calcium magnesium titanium oxide CaMgTi₂O₆ (No. 11) | HSE | calculated VBM–CBM gap 3.82 eV
cesium bismuth oxide CsBi₃O₅ (No. 160) | HSE | calculated VBM–CBM gap 2.67 eV
beryllium nickel fluoride BeNiF₆ (No. 148) | HSE | calculated VBM–CBM gap 3.75 eV
bismuth orthovanadate (No. 63) | GGA-PBE | calculated VBM–CBM gap 2.15 eV
zinc beryllium selenide ZnBe₄Se₅ (No. 119) | r²SCAN | calculated VBM–CBM gap 3.01 eV
RbRh2P2 (I4/mmm) | r²SCAN | calculated VBM–CBM gap 0.00 eV
NBT (No. 146) | DD-r2SCANH with spin-orbit coupling | calculated VBM–CBM gap 4.05 eV; vs measured: NaBiTi2O6 (alloy, R3c): band gap = 3.26 eV (diffuse reflectance)
technetium cadmium boride TcCdB₄ (No. 55) | r²SCAN | calculated VBM–CBM gap 0.00 eV
IrSi3P3 (P1) | DD-r2SCANH with spin-orbit coupling | calculated VBM–CBM gap 1.38 eV; vs measured: IrSi3P3 (Cm): smallest direct gap = 1.8 eV (powder, diffuse reflectance)
CuGaSi₂As₄ (No. 121) | HSE | calculated VBM–CBM gap 0.60 eV
Li₂BiSeBr₃ (No. 156) | HSE | calculated VBM–CBM gap 2.07 eV
NaCd₂SbTe (No. 164) | HSE | calculated VBM–CBM gap 0.69 eV
Ba3WO6 (R-3) | G0W0 with spin-orbit coupling | calculated VBM–CBM gap 4.61 eV
GeSiAs2O7 (P1) | HSE | calculated VBM–CBM gap 5.47 eV
Sr₂AsCl (No. 166) | DD-r2SCANH with spin-orbit coupling | calculated VBM–CBM gap 2.56 eV
VO2(OH) (Cc) | HSE | calculated VBM–CBM gap 2.51 eV